Calculated properties

crystal  symmetry  system  observed  functional  remark  result
hexagonal AcRbSe2  P63/mmc, hexagonal  -  -  r²SCAN+D4  -  calculated band gap 2.89 eV
trigonal LaO6PbSb  P312, trigonal  biaxial ε∥ = +1%, (11-20) plane  -  DD-RSH-CAM  -  calculated band gap 4.99 eV
Li2Na2ZrS3Se  P1  -  -  PET-OMat-S (machine-learned potential)  -  ΔHf -1.25 eV atom⁻¹
tetragonal GaInScZr  P4mm, tetragonal  -  -  PBEsol  -  ΔHf -0.52 eV atom⁻¹
Ti3SO5  P31m  -  -  rVV10  doubtful  electron band mass 1.88 m_0
cubic ordered Mg0.75Cd0.25Te  P-43m, cubic  [111] axis strained by -1.5%, remaining dimensions unchanged  Mg0.75Cd0.25Te (alloy, F-43m): band gap 2.8 eV (film)  WC  -  calculated band gap 1.90 eV
monoclinic ordered BaMg2Se2.5S0.5  C2, monoclinic  -  -  HSE06  -  average nearest-neighbor distance around S (CN = 2) 2.520 Å; average nearest-neighbor distance around Se (CN = 2) 2.608 Å
monoclinic F2O6SeTeTl2  Pm, monoclinic  -  -  r2SCAN  doubtful: two programs disagree under PBEsol  average nearest-neighbor distance around Te (CN = 3) 1.880 Å
tetragonal Al8NP7  P-4m2, tetragonal  under 1.5 GPa  -  MS1  -  mean atomic volume 18.8 Å³/atom
Al4N3P  I-42m  -  -  MACE-MPA-0 (machine-learned potential)  -  mean atomic volume 12.7 Å³/atom
tetragonal Ag2Al2La  I4/mmm, tetragonal  under 3 GPa  -  HSEsol  -  calculated band gap 0.00 eV
orthorhombic AlMo2Ru3  Cmmm, orthorhombic  -  -  PBEsol  -  lowest zone-center optical phonon frequency (negative if imaginary) -42.65 cm^-1
monoclinic ordered Cs1.5K0.5AgP  Pm, monoclinic  -  -  r²SCAN+D3(BJ)-ATM  -  lowest zone-center optical phonon frequency (negative if imaginary) 45.67 cm^-1
ZrTa3Cr8  P-4m2  -  -  r2SCAN  without LO-TO splitting  highest optical phonon frequency at Γ 402 cm^-1
tetragonal ordered CuIn0.5Ga0.5Te2  I-4, tetragonal  biaxial ε∥ = +1.5%, (110) plane  -  PBEsol  -  mean atomic volume 28.7 Å³/atom
monoclinic InNbO4  P2/c, monoclinic  [100], [010] shear strain component = +1.5%  unstrained InNbO4 (P2/c): highest zone-centre phonon 817 cm⁻¹ (powder, Raman spectroscopy)  HSE06  without LO-TO splitting  highest optical phonon frequency at Γ 825 cm^-1
TlInO2  R-3m  -  -  mTASK  -  calculated Eg (direct) 2.228 eV
cubic Al2AsO8V  F-43m, cubic  -  -  HSE06  -  ΔHf -2.17 eV atom⁻¹
CaCu3Si  I4mm  -  -  r2SCAN  -  ΔHf -0.22 eV atom⁻¹
trigonal Pt2S8Se2Sn3  P3m1, trigonal  -  -  PET-OMat-S+D3(BJ) (machine-learned potential)  -  lowest zone-center optical phonon frequency (negative if imaginary) 17.86 cm^-1
tetragonal AlAuBaGa2  I-4m2, tetragonal  -  -  LDA  -  mean atomic volume 21.3 Å³/atom
rhombohedral ordered Cd0.4Zn0.6S0.4Se0.6  R3m, rhombohedral  -  -  LDA  -  direction-averaged hole mass mh (harmonic mean) 0.282 m_0
LuScS2BrCl  Pmm2  -  -  PET-OMAD-S+D3(BJ) (machine-learned potential)  -  highest Γ-point phonon frequency of the simulation cell 332.6 cm^-1; mixing energy relative to LuScS2Br2 and LuScS2Cl2 in the Pmm2 structure 1.196 meV per atom
cubic FeO6Sr2Ta  Fm-3m, cubic  -  FeO6Sr2Ta (P21/c): volume 12.57 Å³/atom (diffraction)  PET-OMat-S (machine-learned potential)  not the ground state  mean atomic volume 12.5 Å³/atom
monoclinic ordered InP0.6As0.4  C2, monoclinic  -  -  r2SCAN  -  ρ 5.060 g/cc; ⟨dNN⟩ 2.576 Å; a 13.38 Å; lattice constant b 5.986 Å; c 9.462 Å; lattice parameter β (conventional cell) 135.0 °
monoclinic GaInSTe2  Cc, monoclinic  -  -  r²SCAN+D4  -  direction-averaged hole mass mh (harmonic mean) 0.416 m_0
orthorhombic ordered CsNa0.5Li0.5Te0.25Se0.75  Fmm2, orthorhombic  under 1.5 GPa  -  HSE06  without LO-TO splitting  highest optical phonon frequency at Γ 299 cm^-1
Sr2CrNbO6  C2/m  -  -  PET-OMat-S+D3(BJ) (machine-learned potential)  not the ground state  polycrystalline shear modulus in the Voigt-Reuss-Hill approximation 74.47 GPa; Young's modulus (Voigt–Reuss–Hill average) 194.0 GPa; Poisson's ratio (Hill) 0.303; aggregate compressional wave velocity VP 6.911 km s⁻¹; polycrystalline shear wave velocity 3.676 km s⁻¹; θD^el 526.4 K
tetragonal CaGe2IrRu  I-4m2, tetragonal  -  -  PBEsol  without LO-TO splitting  highest optical phonon frequency at Γ 277 cm^-1
Li7TaO6  R3  -2.25% biaxial strain in the (11-20) plane  -  r²SCAN+SOC  -  mean atomic volume 8.9 Å³/atom
cubic GaSb  -  [110], [001] shear strain component = +2.25%  -  revTPSS  -  E(ε) − E(0) 1.710 meV per atom; τ 0.854 GPa
rhombohedral B2Ba2CaO6  R-3m, rhombohedral  -  B2Ba2CaO6 (C2/m): volume 13.76 Å³/atom (diffraction)  AM05  -  mean atomic volume 13.7 Å³/atom